Simulation summary

With r2SCAN meta-GGA, we obtain for RuAuF6 in R-3, #148 (remark: not the ground state) an effective mass of electrons of 2.70 mₑ. Calculations on ScTiMn4 in F-43m, #216 with r2SCAN meta-GGA (remark: doubtful) yield an E_form of 0.02 eV atom⁻¹. Calculations on Cs3AsO4 in P63, #173 with GGA-PBEsol yield a bulk modulus K of 7 GPa. Calculations on Cs2O8IBr in I-4m2 (+1.5% biaxial strain in the (001) plane) with r2SCAN+D3(BJ)-ATM (remark: without LO-TO splitting) yield a highest Γ-point phonon frequency of 891 cm-1. Calculations on KIrSe2 in R3m with HISS+SOC yield an effective mass of electrons of 0.36 mₑ. Calculations on ScSn2TaO6 in Amm2, #38 with PET-MAD-S 1.6+D3(BJ) (machine-learned potential) (remark: without LO-TO splitting) yield a highest Γ-point phonon frequency of 740 cm-1. Calculations on Hg2SbPO4I2 in Pm, #6 with r2SCAN+rVV10 yield an E_form of -0.96 eV atom⁻¹. Calculations on NbPtCuAl in F-43m, #216 with DFT-LDA yield a DOS within ~0.2 eV of E_F of 0.588 states/eV per atom and an average electron speed at the Fermi level of 4.163 10⁵ m/s. Calculations on ScZnPO in R-3m, #166 with GGA-PBEsol (remark: doubtful) yield an average electronic part of the relative permittivity of 10.74 and a direction-averaged n(0) of 3.277. Calculations on CdMg3S3Se in R3m with sX-LDA yield a theoretical bandgap of 2.76 eV. Calculations on W3Mo5 in P4/mmm (on the lattice of W3Cr5) with AM05+SOC yield a DOS within ~0.2 eV of E_F of 0.516 states/eV per atom. Calculations on SrAl2Y in Fm-3m, #225 with GGA-PBEsol yield a bulk modulus K of 48 GPa. Calculations on La2AgAl7 in P4mm, #99 with DFT-LDA (remark: doubtful: the average over energy may be far from the value at the Fermi level itself, and can even change the other way) yield a DOS within ~0.2 eV of E_F of 0.380 states/eV per atom. With WC, we obtain for Zn5S4Te in R3m, #160 (under 1.5 GPa) a cell volume per atom of 20.9 Å³ per atom. With GGA-PBEsol, we obtain for Na2AgF3 in Immm, #71 an E_form of -2.07 eV atom⁻¹. Calculations on ZrNbGe2Sb2 in P4mm, #99 with r2SCAN meta-GGA (remark: without LO-TO splitting) yield a highest Γ-point phonon frequency of 242 cm-1. Calculations on Ir2Rh2Cu in Cm, #8 with SOGGA yield a theoretical bandgap of 0.00 eV. Calculations on Ba6Sr2MgCa3 in Imm2, #44 (uniaxial strain ∥ [100]: +1.5%) with PET-MAD-S 1.6 (machine-learned potential) yield a lowest q = 0 optical phonon frequency ν_opt (minus sign if imaginary) of 19.70 cm-1. Calculations on SrLaAuIn in F-43m, #216 with r2SCAN meta-GGA yield an E_form of -0.65 eV atom⁻¹. When unstrained CeO2 (fluorite, Fm-3m) is measured, the smallest direct gap is 3.37 eV (powder, diffuse reflectance). With DD-r2SCANH, we obtain for fluorite CeO2 (+1.5% biaxial strain parallel to (111)) a theoretical minimum direct band gap of 3.362 eV. With MACE-MPA-0 (machine-learned potential), we obtain for NiAgZn5 in P4/mmm, #123 an E_form of -0.05 eV atom⁻¹. Calculations on Y5Ge in C2/m, #12 with r2SCAN meta-GGA yield a cell volume per atom of 31.7 Å³ per atom. Calculations on BeZn2SSe2 in Imm2, #44 with TASK yield a theoretical minimum direct band gap of 3.637 eV. With DFT-LDA, we obtain for InZn in Fd-3m, #227 a DOS within ~0.2 eV of E_F of 0.367 states/eV per atom. Calculations on CaPt4Ag in F-43m, #216 with MS-B86bl yield a cell volume per atom of 17.6 Å³ per atom. Calculations on Ba2InO3Br in P4/nmm, #129 ((001)-plane biaxial strain: +2%, cell clamped out of plane) with GGA-PBEsol yield a lowest q = 0 optical phonon frequency ν_opt (minus sign if imaginary) of 30.37 cm-1, an average electronic part of the relative permittivity of 4.432 and a direction-averaged n(0) of 2.105. With r2SCAN meta-GGA, we obtain for TiHfW2N4 in Pmm2, #25 a magnetic moment of 0.04 μB per atom. Calculations on La4SiGeS2 in I-4m2 with PET-OMat-S (machine-learned potential) yield a cell volume per atom of 27.9 Å³ per atom. With PET-OMat-S (machine-learned potential), we obtain for Ca2TiGeO6 in Fm-3m a bulk modulus K of 176 GPa. Calculations on BaAu2Ge2 in I4/mmm, #139 with HSE06 hybrid DFT yield a theoretical bandgap of 0.00 eV. Calculations on BaVNiSb2 in I-4m2 with GGA-PBEsol yield an aggregate shear-wave velocity V_S of 1.888 km s⁻¹ and a Debye temperature from elastic wave velocities of 218.0 K. With GGA-PBEsol, we obtain for PtCu3 in R-3m, #166 (in the unit cell of PtNi3) a DOS within ~0.2 eV of E_F of 0.325 states/eV per atom and an average electron speed at the Fermi level of 8.794 10⁵ m/s.